DFT results

compound, space group, experimental value, theory, remark, theoretical energy gap [eV]
AlCu₂GaTe₄, I4̄, "AlCu2GaTe4 (alloy, I-42d): band gap = 1.45 eV (nanostructure)", HSE06, -, 1.59
CoSe₄Ta, Pmn2₁, -, HSE06, -, 0.11
AgCd₂O₆Te, P1, -, HSE06, -, 1.90
LiRb₃Se₆U₂, C2/m, -, HSE06, -, 2.13
C₆H₁₃FO₅, P2₁, -, HSE06, -, 7.21
CaSb₄Sr₅, C2/m, -, HSE06, -, 0.49
Br₄RbSnTl, I4mm, -, HSE06, -, 1.50
MnSeTe₄Zn₄, I4̄, -, HSE06, -, 2.44
ZrCu2Al4, P21/m, -, r²SCAN, -, 0.00
AgF₈Li₂Zn, Cmmm, -, HSE06, -, 0.56
CdMg₃S₄, P4̄3m, -, GW (G₀W₀@r2SCAN), -, 4.55
Pd₅Ti₄Zr, P4/mmm, -, r²SCAN, -, 0.00
K3TlCu2F9, C2, -, r2SCAN+U, -, 0.22
FeNi₃Se₄, P4̄3m, -, HSE06, -, 0.05
Cs3LiCu2Br8, P-3m1, -, r2SCAN+rVV10, -, 0.00
CFNSSn, Pnma, -, HSE06, -, 3.56
Cl₂OOs, Immm, -, HSE06, -, 1.84
75R-silicon carbide, R3m, "SiC (4H, P63mc): band gap = 3.26 eV (below 5 K)", r²SCAN, -, 2.33
He (helium), Fm3̄m, -, HSE06, "HSE06's gap comes out well under the semilocal one, so its electrons may have settled in another state", 17.31
GdNa₂O₆Os, C2/m, -, HSE06, -, 0.64
C₇H₈N₂O₃S, P1̄, -, r2SCAN+rVV10, -, 2.53
Ca3AgGa3, C2/m, -, r²SCAN, -, 0.00
Br₆CdMg₂, P3̄1m, -, HSE06, -, 4.66
AsSSn₃Te, P2₁/m, -, HSE06, -, 0.00
BrIrS, Pmmn, -, HSE06, -, 1.12
Ba₅Cd₂O₂Sb₄, C2/m, -, HSE06, -, 0.40
I₆MnNa₂Sn, R3, -, r2SCAN+U+rVV10, -, 2.52
Cs₂Li₂NbTe₄, C222, -, HSE06, -, 0.35
EuOI (europium oxyiodide), P4/nmm, -, HSE06, -, 1.34
AgGa2Al5, I4/mmm, -, r²SCAN, -, 0.00
NiO₈P₂SrZn, P1̄, -, HSE06, -, 5.48
LaZnSbO, R-3m, -, HSE06, -, 0.87